| compound | symmetry | method | result | experimental value |
|---|---|---|---|---|
| rhombohedral NaZr2AsTe2 | R-3m, no. 166 | hybrid DFT (HSE06) | theoretical E_gap with SO coupling 0.00 eV | - |
| orthorhombic RuIr2 | Immm, no. 71 | DFT (r2SCAN) | Ru 4d PDOS per atom integrated over occupied states 7.2; Ru 4d-band center vs. EF (occupied states) -3.32 eV; Ir 5d PDOS per atom integrated over occupied states 7.8; Ir 5d-band center vs. EF (occupied states) -3.90 eV | - |
| CaSeO3 | P21/c | DFT (r2SCAN) | shear modulus G 36.4 GPa; E-modulus 91.4 GPa; Poisson's ratio 0.25; ρ 3.91 g/cm³; B 58.6 GPa; AU 0.92 | - |
| orthorhombic TiVSe2I2 | Imm2, no. 44 | r²SCAN+rVV10 | nearest-neighbour Ti–Se distance 2.47 Å; nearest-neighbour V–Se distance 2.50 Å; nearest-neighbour V–I distance 2.85 Å | - |
| rhombohedral ordered Mg0.75Cd0.25CO3 | R32, no. 155 | DFT (r2SCAN) | effective hole mass parallel to the ab plane 15 m_0 | - |
| orthorhombic Sr3Ru2Sn7 | Cmmm, no. 65 | DFT (r2SCAN) | principal EFG component Vzz at the Ru site -2.52 ×10²¹ V/m²; asymmetry parameter of the electric field gradient at Ru 0.79; absolute value of eQV_zz/h at the ruthenium nucleus 28.0 MHz; highest-frequency Ru NQR line 7.67 MHz | - |
| orthorhombic C7H7CuINO | P212121, no. 19 | r²SCAN+rVV10 | average Bader volume per N atom 13.7 Å^3; average Bader volume per H atom 6.2 Å^3; average Bader volume per Cu atom 14.4 Å^3; average Bader volume per C atom 10.0 Å^3; average Bader volume per O atom 18.3 Å^3; average Bader volume per I atom 43.6 Å^3 | - |
| monoclinic SnGeOF2 | C2/m, no. 12 | r²SCAN+rVV10 shifted to the HSE06 gap | direct optical absorption onset E_onset at 1 μm⁻¹ 3.87 eV; theoretical onset–gap separation (E_onset − E_gap) 0.15 eV; direct optical absorption onset E_onset at 10 μm⁻¹ 4.38 eV; coefficient of direct absorption for 589 nm light 0.00 per μm; theoretical maximum power conversion efficiency of a 0.5 μm thick solar cell from direct absorption 0.1 % | - |
| Yb2SnGe2 | P4/mbm | DFT (r2SCAN) | DOS at the Fermi level 0.74 per eV per atom | - |
| monoclinic BaPt(SO4)2 | C2/m, no. 12 | DFT (r2SCAN) | electron m* (∥ b) 0.81 m_0 | - |
| monoclinic Ti2Ga3Al4 | C2/m, no. 12 | DFT (r2SCAN) | imaginary dielectric function ε2 (interband only) at 0.5 eV 49; imaginary dielectric function ε2 (interband only) at 0.75 eV 36; imaginary dielectric function ε2 (interband only) at 1 eV 33; imaginary dielectric function ε2 (interband only) at 1.25 eV 27; imaginary dielectric function ε2 (interband only) at 1.5 eV 30; imaginary dielectric function ε2 (interband only) at 2 eV 37 | - |
| ordoñezite (ZnSb2O6) | - | DFT (r2SCAN) | theoretical electronic band gap 1.65 eV | optical gap = 3.38 eV (the weak onset of a forbidden direct transition, at an unstated temperature, from a Tauc plot, on a single crystal) |